First-principles data

ZnPtSr2 (Amm2, #38) was studied in PBEsol, where its resistivity at 300 K equals 19.5 μΩ cm.
Within GFN1-xTB (tight binding), Al5P4Sb (Imm2) (on the lattice of Ga5P4Sb) is found to have a lowest optical phonon at the zone centre (negative if imaginary) of 53.95 cm⁻¹.
Zr2HfCa3Sb6 (Cm, #8) was studied in r2SCAN+rVV10, where its density of states within about 0.4 eV of the Fermi level equals 0.280 states/eV per atom.
Within PBEsol, AuNi2ZnN (P4/mmm, #123) is found to have a resistivity times mean free path, ρλ (in the basal plane) of 15.44 10⁻¹⁶ Ω m², a resistivity times mean free path, ρλ (along c) of 10.67 10⁻¹⁶ Ω m², a Poisson's ratio (Hill average) of 0.374, a longitudinal speed of sound in a polycrystal of 4.844 km/s, a transverse speed of sound in a polycrystal of 2.171 km/s and an elastic Debye temperature of 323.2 K.
Measurements on unstrained CdO (Fm-3m) find a density of 8 g/cm³. CdO (Fm-3m, #225) (ε_biax = -1.6% in the (001) plane) was studied in r²SCAN, where its density equals 8.310 g/cm³, its mean distance to the nearest neighbour equals 2.315 Å, its shortest distance from O to its first shell of neighbours equals 2.315 Å, its longest distance from O to its first shell of neighbours equals 2.393 Å and its strain normal to the (001) plane equals 1.712 %.
3R-MoSSe (R3m, #160) (pressure: 4 GPa) was studied in rev-vdW-DF2, where its lowest optical phonon at the zone centre (negative if imaginary) equals 210.8 cm⁻¹.
Zn4CdSe3Te2 (Imm2, #44) was studied in DD-r2SCANH, where its calculated smallest direct gap equals 2.059 eV.
Within TM, AgIn4Sb (C2/m) is found to have a density of states within about 0.2 eV of the Fermi level of 0.459 states/eV per atom.
As measured, unstrained Al4C3 (R-3m) has a highest zone-centre phonon of 864.4 cm⁻¹ (powder, Raman). rhombohedral Al4C3 (shear strain of +5.4% between the [0001] and [11-20] directions) was studied in HSE06 (remark: without LO-TO splitting), where its highest zone-center phonon equals 888 cm-1.
AlIn2NSb2 (I-4m2, #119) was studied in LDA (remark: doubtful: the cell is unstable against strain in DFT), where its elastic constant C11 equals 68.94 GPa, its elastic constant C12 equals 75.89 GPa, its elastic constant C13 equals 56.18 GPa, its elastic constant C33 equals 78.91 GPa and its elastic constant C44 equals 26.22 GPa.
Within HSE06, SnAg2Au2Sb (I4mm, #107) is found to have a formation energy of -0.04 eV/atom.
Cu3YAs2 (P-3m1, #164) was studied in PET-OMAD-S (machine-learned potential), where its lowest optical phonon at the zone centre (negative if imaginary) equals 83.51 cm⁻¹.